Calculated properties

| crystal | symmetry | experimental value | theory | E$_{form}$ [eV atom⁻¹] |
|---|---|---|---|---|
| TiWIrAl | No. 216 | - | DFT (LDA) | -0.35 |
| Sr$_4$H$_4$BrCl$_3$ | No. 107 | - | DFT-PBEsol | -1.60 |
| PbZnSe2 | P-4m2 | - | PET-MAD-S 1.6 (machine-learned potential) | -0.56 |
| cubic BAs | - | - | PBE+D3(BJ) | -0.01 |
| RbKTe | F-43m | - | PET-OMAD-S (machine-learned potential) | -0.99 |
| GaIn$_2$ | No. 225 | - | WC | 0.05 |
| RbK₃Cl₄ | Pm3̄m, No. 221 | - | DFT-PBEsol | -1.98 |
| NbZr$_3$N$_4$ | No. 187 | - | PET-OMAD-S (machine-learned potential) | -1.79 |
| Zr3WN4 | Pm-3m | - | DFT-r2SCAN | -1.40 |
| rock-salt ScSb | No. 225 | formation enthalpy -224 kJ/mol, or -1.161 eV/atom (298 K, direct synthesis calorimetry) | DFT-PBE | -0.97 |
| TiAg | P-3m1 | TiAg (P4/nmm): formation enthalpy -3.199 kJ/mol (powder, direct synthesis calorimetry) | PET-OMAD-S (machine-learned potential) | 0.02 |
| δ-Pd$_2$Al$_3$ | No. 164 | - | PET-OMAD-S (machine-learned potential) | -0.78 |
| LaIrSi3 | I4mm | - | DFT-r2SCAN | -0.89 |
| Li$_3$Ca | No. 221 | - | DFT-PBE | 0.06 |
| TaW$_2$Mo | No. 216 | - | DFT-PBEsol | -0.11 |
| SrGaSiH | No. 156 | - | DFT-PBEsol | -0.47 |